Computed values

ScAlO3 perovskite [Pnma], Sn substituting for Sc, 1 in 8 by DD-r2SCANH => computed widest gap near the Fermi level 3.444 eV, computed gap between filled and empty levels 2.177 eV, net spin moment of the cell 1 μB, largest spin moment on one atom 0.243 μB
ordered CdS₀.₆₂₅Te₀.₃₇₅ [Cm], neutral vacant tellurium site (site 3 of 3), supercell of 32 atoms by HSE => computed widest gap near the Fermi level 1.218 eV, computed gap between filled and empty levels 1.218 eV
ordered ZnS₀.₃₇₅Se₀.₅Te₀.₁₂₅ [Pm], neutral vacant zinc site (site 8 of 8), supercell of 32 atoms by PBEsol+D3(BJ) => computed widest gap near the Fermi level 1.417 eV, computed gap between filled and empty levels 0.000 eV
C2 Si1 Ti1 [R3m] by DD-RSH-CAM => computed widest gap near the Fermi level 1.528 eV, computed gap between filled and empty levels 1.528 eV
O8 Pb2 Te1 U1 [P2₁/c], neutral tellurium-on-lead antisite, supercell of 24 atoms by HSE => computed widest gap near the Fermi level 1.668 eV, computed gap between filled and empty levels 1.601 eV
ordered Mg₀.₅Zn₀.₅Ga₂O₄ [C2/m], cadmium incorporated on the gallium sublattice (4-fold site), on 1 of 8 sublattice sites by r²SCAN => computed widest gap near the Fermi level 1.981 eV, computed gap between filled and empty levels 0.000 eV [experimental value: undoped Mg0.5Zn0.5Ga2O4 (alloy, spinel, Fd-3m): optical gap = 4.75 eV (single crystal, 298 K, direct, from α² extrapolation, optical absorption)]
Na2ZrGe2O7 [P-1], F substituting for O (site 4 of 7), 1 in 14 by GW (G₀W₀@r2SCAN) (remark: doubtful) => computed widest gap near the Fermi level 2.826 eV
I1 Sb1 Se1 [Pnma], tellurium incorporated on the iodine sublattice, 8.33% Te-doped by B3LYP => computed widest gap near the Fermi level 1.159 eV, net spin moment of the cell 1 μB, largest spin moment on one atom 0.403 μB [experimental value: undoped I1 Sb1 Se1 (Pnma): band gap = 1.66 eV]
Cd4S3Se [R3m], Al substituting for Cd (site 1 of 8), 1 in 24 by HSE (remark: doubtful: the cell, or its vacuum, may be too small for this result) => computed widest gap near the Fermi level 1.017 eV
β-KP2SbSe6 [P21], neutral Se-on-Sb antisite, 40-atom cell by r²SCAN => computed widest gap near the Fermi level 1.171 eV, computed gap between filled and empty levels 0.522 eV
cubic inverse perovskite Ca₃GeO by HSE => computed widest gap near the Fermi level 0.500 eV, computed gap between filled and empty levels 0.500 eV [experimental value: Ca3GeO (Imma): optical gap = 0.8 eV (from a Tauc plot for a direct gap, at room temperature, by diffuse reflectance, on a pressed powder)]
francium thallium aluminum fluoride Fr₂TlAlF₆ [Fm3̄m], silicon incorporated on the aluminum sublattice, on 1 of 4 sublattice sites by GGA-PBEsol => computed widest gap near the Fermi level 5.173 eV, computed gap between filled and empty levels 0.000 eV
Cu2CdGeTe4 [I-42m], Ag substituting for Cu, 1 in 8 by MN12-SX => computed widest gap near the Fermi level 0.698 eV, computed gap between filled and empty levels 0.480 eV
Bi3InO6 [R-3], S substituting for O (4-fold site), 1 in 24 by evGW0@r2SCAN => computed widest gap near the Fermi level 3.103 eV, computed gap between filled and empty levels 3.103 eV
ordered Ga₀.₈₇₅Al₀.₁₂₅As₀.₂₅Sb₀.₇₅ [Cm] by DD-r2SCANH => computed widest gap near the Fermi level 0.832 eV, computed gap between filled and empty levels 0.832 eV
potassium thallium gallium fluoride K₂TlGaF₆ [R3̄], bromine incorporated on the fluorine sublattice, on 1 of 18 sublattice sites by HSE => computed widest gap near the Fermi level 5.600 eV, computed gap between filled and empty levels 5.600 eV